r²SCAN predicts that Sc2YN3 [Immm, no. 71] has a harmonic mean of the directional hole effective masses of 0.366 m_0.
PBEsol predicts that Sc3Ga2N5 [I4/mmm, no. 139] has a formation enthalpy of -1.26 eV atom⁻¹.
PET-OMat-S (machine-learned potential) gives MnS [R-3m, no. 166] (biaxially strained by +1.2% in the (0001) plane) a ΔE vs. the undeformed cell of 1.822 meV per atom and an average in-plane normal stress (+ tensile, − compressive) of 1.425 GPa.
MACE-MPA-0 (machine-learned potential) gives In2AlGaO6 [R3, no. 146] (at 6 GPa) a volume of 10.6 Å³/atom.
In the lab, unstrained Ge3N4 (γ, spinel, Fd-3m) shows a density of 6.57 g/cm³. PBEsol predicts that gamma-Ge3N4 [Fd-3m, no. 227] (biaxially strained by -1.5% in the (001) plane) has a density ρ of 6.638 g/cc, a ⟨dNN⟩ of 1.910 Å, a minimum first-shell distance around N of 1.885 Å, a maximum distance from N to its first-shell neighbors of 2.007 Å and an out-of-plane strain normal to (001) of 1.298 %.
r2SCAN+rVV10 predicts that Sn3SO6 [Cmcm, no. 63] has a volume of 16.4 Å³/atom.
PET-OMAD-S (machine-learned potential) predicts that InBiS [P3m1] has a formation enthalpy of -0.20 eV atom⁻¹.
r²SCAN gives MgCuO2 [Cm, no. 8] (remark: doubtful: it includes the strain energy of another functional's geometry) a formation enthalpy of -1.64 eV atom⁻¹.
PBE predicts that NbVZn6 [P4/mmm, no. 123] (biaxially strained by -1.5% in the (001) plane) has a volume of 14.4 Å³/atom.
PBE predicts that LiMg6GaO8 [P4/mmm, no. 123] (under uniaxial strain of -2% in the [110] direction) (remark: without LO-TO splitting) has an ω_max(Γ) of 634 1/cm.
PET-MAD-S 1.6 (machine-learned potential) gives ZrGe3Si2N8 [C2, no. 5] a compression modulus of 189 GPa.
r2SCAN+SOC gives LiCaSn [P-6m2] a volume of 25.0 Å³/atom.
PBEsol gives Sr3TiMoO7 [I4mm, no. 107] (remark: doubtful: it includes the strain energy of another functional's geometry) a formation enthalpy of -3.01 eV atom⁻¹.
Measurements on YSn3 (Pm-3m) find a formation enthalpy of -209.2 kJ/mol (calorimetry). PET-OMat-S (machine-learned potential) predicts that AuCu3-type YSn3 [Pm-3m, no. 221] has a formation enthalpy of -0.45 eV atom⁻¹.
PBEsol predicts that Hf5Nb [Pmm2, no. 25] (constrained to the Ti5Nb lattice) has a ⟨dNN⟩ of 2.672 Å and an average Hf-site bond length (first coordination sphere) of 2.893 Å.
PBE gives ZrRuBi [P-62m] (at 6 GPa) a N(E) within ~0.2 eV of EF of 0.640 states/eV per atom.
MACE-MPA-0+D3(BJ) (machine-learned potential) gives Sc4In2GaAlN8 [Cm, no. 8] (under uniaxial strain of +1.5% in the [010] direction) a ΔE vs. the undeformed cell of 2.506 meV per atom and a uniaxial normal stress (compression negative) of 4.808 GPa.
MACE-MPA-0 (machine-learned potential) predicts that B1 YSe (-3% (001) biaxial strain, out-of-plane dimension fixed) (remark: without LO-TO splitting) has an ω_max(Γ) of 210 1/cm.
PET-OMat-S (machine-learned potential) gives CoTiNiAl [Pmmm, no. 47] a formation enthalpy of -0.51 eV atom⁻¹.
r²SCAN predicts that InGa4N5 [I-4, no. 82] has a harmonic mean of the directional hole effective masses of 0.318 m_0.
MACE-MPA-0 (machine-learned potential) predicts that AlB3N4 [R3m, no. 160] (at 4.5 GPa) has a volume of 7.0 Å³/atom.
PET-OMAD-S (machine-learned potential) gives Al5InP6 [P31m, no. 157] an elastic stiffness coefficient c44 of 32.45 GPa, a Poisson's ratio (Hill) of 0.291, an empirically estimated Vickers hardness of 5.810 GPa, a polycrystalline P-wave velocity of 6.771 km/s, a vt (polycrystal) of 3.679 km/s and an elastic-constant Debye temperature TD of 441.5 K.
PBE predicts that HgCuAs [P4/nmm, no. 129] has a volume of 19.0 Å³/atom.
PBE0 gives hexagonal La2O2S (+1.5% (0001) biaxial strain, out-of-plane dimension fixed) a calculated Eg^dir of 5.174 eV.
GW (G0W0 from PBE) gives WMo3S3Te5 [Pm, no. 6] a calculated band gap Eg of 1.01 eV.
LDA gives anhydrite (CaSO4) (under uniaxial strain of +0.8% in the [100] direction) an effective mass of electrons of 0.53 m_0.
When unstrained ScAlO3 (Pnma) is measured, the volume is 9.30 Å³/atom (293 K, diffraction). SevenNet-l3i5+D3(BJ) (machine-learned potential) gives ScAlO3 [Cm, no. 8] (biaxially strained by -2% in the (100) plane) a volume of 10.7 Å³/atom.
In experiments on BAs (F-43m), the smallest direct gap is 4.12 eV (zinc blende, 300 K, spectroscopic ellipsometry). HSE06@PBE predicts that cubic BAs [F-43m] has a calculated Eg^dir of 4.065 eV.
PBE gives a 2D sheet of In2GaAl3S9 (constrained to the In2GaSb3S9 lattice) (remark: doubtful) an ionization energy of 6.78 eV.
MACE-MPA-0 (machine-learned potential) gives GdTlSeTe [R3m] a compression modulus of 30 GPa.
SevenNet-0 (machine-learned potential) predicts that HfZr2NbO8 [P-4m2, no. 115] has a compression modulus of 158 GPa.
PBE predicts that Rb2YTe2F [Cmmm] has a formation enthalpy of -1.69 eV atom⁻¹.